DFT results

formula  space group  case  theory  remark  result  expt.
BaYF5  P4/mmm, No. 123  -2.25% biaxial strain in the (001) plane, other dimensions held  AM05  -  calculated direct band gap 6.688 eV  -
Ca2AsPS6  R3  -0.5% biaxial strain in the (0001) plane  HSE06+D3  -  calculated direct band gap 3.558 eV; energy relative to the unstrained structure 0.415 meV per atom; avg. in-plane stress (+ = tension) -0.434 GPa  -
Rb2BiOF5  I4mm, No. 107  -  PBE0  -  calculated direct band gap 4.707 eV  -
FrK2I2Br  Cm, No. 8  on the lattice of FrRb2I2Br  hybrid DFT (HSE06)  -  calculated direct band gap 4.489 eV  -
ordered In0.5Al0.5P0.5As0.5  P-4m2, No. 115  -  SG4  -  calculated direct band gap 0.938 eV  -
Be4S3O  P-43m, No. 215  -  DFT (LDA)  -  calculated direct band gap 3.056 eV  -
Sc2ZnSnO6  R3, No. 146  -2% uniaxial strain along [0001]  evGW0@r2SCAN  -  calculated direct band gap 5.405 eV  -
ordered In0.5Al0.5P0.75As0.25  R3m, No. 160  +2% uniaxial strain along [0001], other dimensions held  hybrid DFT (HSE06)  -  calculated direct band gap 1.540 eV  -
Lu2Si2O7  C2/m, No. 12  -  HISS  -  calculated direct band gap 7.466 eV  optical gap 7.15 eV (10 K, exciton peak in synchrotron VUV luminescence excitation)
Y2S2Se  Immm, No. 71  +4.5% shear strain between [010] and [100]  hybrid DFT (HSE06)  -  calculated direct band gap 3.147 eV  -
wurtzite MgSe  P6_3mc, No. 186  +2.4% biaxial strain in the (10-10) plane, other dimensions held  evGW0@PBEsol  -  calculated direct band gap 4.041 eV  unstrained MgSe (zinc blende, F-43m): band gap 4.05 eV (300 K)
ordered Sn0.1Ge0.1Si0.8  R3m, No. 160  -  hybrid DFT (HSE06)  -  calculated direct band gap 0.981 eV; directional harmonic mean hole mass ⟨1/m_h*⟩⁻¹ 0.229 mₑ  -
Li4AgCl5  R3m  -1% uniaxial strain along [1-100]  r2SCAN+D4  -  calculated direct band gap 3.217 eV  -
Sn2Hg2ZnS5  I-4m2, No. 119  -  DFT (r2SCAN)  -  calculated direct band gap 0.856 eV  -
K2SrCd2S4  C2/m, No. 12  -  SCAN0  -  calculated direct band gap 3.592 eV  -
Zn2NF  I4_1/amd, No. 141  -  M05  -  calculated direct band gap 2.827 eV  -
Ca2SnSe3  P-3m1, No. 164  on the lattice of Ca2SnS3  MS2  -  calculated direct band gap 1.353 eV  -
KRhO2  R3m  -  WC  -  calculated direct band gap 1.564 eV  -
ordered Ga0.2Al0.8P0.2Sb0.8  R3m, No. 160  +2% biaxial strain in the (0001) plane  vdW-DF-cx  doubtful: the gap is so narrow that the bands may be crossed or inverted  calculated direct band gap 0.130 eV  -
LiO  P4_2/mnm, No. 136  -3% biaxial strain in the (001) plane, other dimensions held  TASK  -  calculated direct band gap 5.196 eV  unstrained LiO (P63/mmc): optical gap 3.0 eV (powder, 295 K, UV/Vis diffuse reflectance)
BI3  P63/m  -  DD-RSH-CAM  -  calculated direct band gap 5.467 eV  -
ordered CuIn0.5Ga0.5S2  I-4, No. 82  -  hybrid DFT (HSE06)  -  calculated direct band gap 1.712 eV  -
rutile GeO2  -  +6.75% shear strain between [001] and [110]  B3LYP  -  calculated direct band gap 3.623 eV; energy relative to the unstrained structure 19.99 meV per atom; shear stress 9.959 GPa  unstrained GeO2 (rutile, P42/mnm): band gap 4.68 eV
SnGeO4  I-4m2  +2% biaxial strain in the (001) plane  r2SCAN0  -  calculated direct band gap 4.821 eV  -